DFT results

| Compound | Symmetry | Case | Functional | Remark | Result | experiment |
|---|---|---|---|---|---|---|
| RbRhS₂ | P-3m1, trigonal | - | GGA-PBEsol | - | Debye temperature derived from elastic moduli 327.4 K | - |
| Ti₂Te₃ | R-3m, rhombohedral | - | PBEsol+SOC | - | D(E) averaged from about 0.2 eV below to about 0.2 eV above EF 1.049 states/eV per atom; largest on-site spin moment 0.700 μB; largest magnitude of the atomic orbital moment μL 0.009 μB | - |
| CuCdGaS₃ | Cm, monoclinic | (001) plane strained biaxially by +1.5% | GGA-PBEsol | without LO-TO splitting | highest-frequency Γ mode without LO–TO splitting 363 cm-1 | - |
| W₂VSi₆ | Fmmm, orthorhombic | - | r²SCAN | - | theoretical density 8.232 g/cm³; average nearest-neighbor distance 2.574 Å; lattice parameter a 4.504 Å; unit cell dimension b 7.790 Å; unit-cell parameter c 13.50 Å; V-site bond length averaged over the 10 nearest neighbours 2.585 Å | - |
| FrLaS2 | P63/mmc | - | PBEsol+SOC | - | theoretical Eg 2.34 eV | - |
| Ga₂AlSb₃ | I-4m2, tetragonal | ε_[100] = +3.6%, uniaxial | SCAN0 | - | theoretical Eg 1.25 eV | - |
| CaSrGe | F-43m, cubic | - | HSE | - | electron band mass 0.46 m0 | - |
| Sr2F2ClBr | P4mm | - | r²SCAN | doubtful | mh* (harmonic average over directions) 1.675 m0 | - |
| manganese monogermanide | P6/mmm, hexagonal | - | r2SCAN+rVV10 | - | magnetic moment per atom 1.10 Bohr magnetons per atom | MnGe (cubic B20 (FeSi type), P213): saturation moment per atom 1 μB (ceramic, high-field magnetisation) |
| ordered Ga₀.₂Al₀.₈As | I-4, tetragonal | - | GFN1-xTB (tight binding) | without LO-TO splitting | highest-frequency Γ mode without LO–TO splitting 341 cm-1 | - |
| La₂CdCuSi₂ | P-6m2, hexagonal | - | vdW-DF3-opt2 | - | formation energy from the elements -0.54 eV atom⁻¹ | - |
| WO2Cl2 | Pmc21 | - | r2SCAN+rVV10 | without LO-TO splitting | highest-frequency Γ mode without LO–TO splitting 1003 cm-1 | - |
| Sn2TiS3Se3 | P3m1 | at 1 GPa | DSH | - | theoretical direct band gap 1.418 eV | - |
| InAl₃NSb₃ | R3m, rhombohedral | - | mBEEF | - | theoretical Eg 0.00 eV | - |
| PdGa₂F₆ | Fm-3m, cubic | - | DFT-LDA | without LO-TO splitting | highest-frequency Γ mode without LO–TO splitting 597 cm-1 | - |
| rhombohedral barium titanate | R3m, rhombohedral | uniaxial ε_[11-20] = +2.25%, ε⊥ = 0 | BEEF-vdW | - | strain-induced change in total energy 4.011 meV atom⁻¹; longitudinal stress in uniaxial tension (+) or compression (−) 4.424 GPa | - |
| RbCsAg₃AuAs₂ | Cm, monoclinic | cell parameters taken from RbCsAg₃AuP₂ | GGA-PBEsol | without LO-TO splitting | highest-frequency Γ mode without LO–TO splitting 371 cm-1 | - |
| ordered Sn₀.₂Ge₀.₄Si₀.₄ | R3m, rhombohedral | - | GGA-PBEsol | - | Debye temperature derived from elastic moduli 361.0 K | - |
| CsO3 | P21 | - | r2SCAN+rVV10 | - | theoretical Eg 0.00 eV | - |
| ordered Mg₀.₅Cd₀.₂₅Zn₀.₂₅O | P-4m2, tetragonal | ε_[001] = +1%, uniaxial | BLYP | - | strain-induced change in total energy 0.206 meV atom⁻¹; longitudinal stress in uniaxial tension (+) or compression (−) 0.568 GPa | - |
| Rh5Sn | Cmmm | - | GGA-PBEsol | without LO-TO splitting | highest-frequency Γ mode without LO–TO splitting 231 cm-1 | - |
| Ca₃Al₂Te₆ | R3, rhombohedral | (0001) plane strained biaxially by -1% | DD-RSH-CAM | - | theoretical Eg 1.88 eV | - |
| SnGe3 | R-3m | +2% uniaxial strain along [11-20] | SevenNet-l3i5 (machine-learned potential) | - | lowest optical phonon frequency at Γ (imaginary shown as negative) 33.86 cm-1 | - |
| Mo₂Cu | I4/mmm, tetragonal | - | r²SCAN | - | atomic volume 14.5 Å³ per atom | - |
| TbGeBi | Cmcm | - | HSEsol | - | D(E) averaged from about 0.2 eV below to about 0.2 eV above EF 0.306 states/eV per atom; spin polarization near the Fermi level -1.21 %; largest on-site spin moment 6.072 μB | - |
| NaScCdF₆ | P3, trigonal | - | HSE | - | formation energy from the elements -3.22 eV atom⁻¹ | - |
| Ba₃SiO | Imma, orthorhombic | at 4.5 GPa | r2SCANh | - | theoretical direct band gap 0.426 eV | - |
| zinc silicon arsenide | R3m, rhombohedral | (11-20) plane strained biaxially by +2% | SCAN | - | D(E) averaged from about 0.2 eV below to about 0.2 eV above EF 0.120 states/eV per atom | - |
| Rb₂As₂Cl₃F₅ | P1, triclinic | - | r²SCAN | doubtful: the cell and its end members may not have kept one structure | alloy formation enthalpy from the C2 parent compounds RbAsF₄ and RbAsCl₄ -3.504 meV atom⁻¹ | - |
| ordered Sn₀.₅Ge₀.₁₂₅Si₀.₃₇₅ | R3m, rhombohedral | +2.25% shear deformation between [1-100] and [0001] | SevenNet-l3i5 (machine-learned potential) | without LO-TO splitting | highest-frequency Γ mode without LO–TO splitting 400 cm-1 | - |
| AuCuCl₆ | R-3, rhombohedral | - | PET-MAD-S 1.6 (machine-learned potential) | - | GH 14.93 GPa; polycrystalline Young's modulus (Hill) 38.13 GPa; C11 41.65 GPa; C12 9.71 GPa; C13 25.92 GPa; C33 74.46 GPa | - |
| TaCr₂ | Fd-3m, cubic | uniaxial ε_[111] = +2%, ε⊥ = 0 | HSE | - | D(E) averaged from about 0.2 eV below to about 0.2 eV above EF 0.531 states/eV per atom; strain-induced change in total energy 6.551 meV atom⁻¹; longitudinal stress in uniaxial tension (+) or compression (−) 7.774 GPa | - |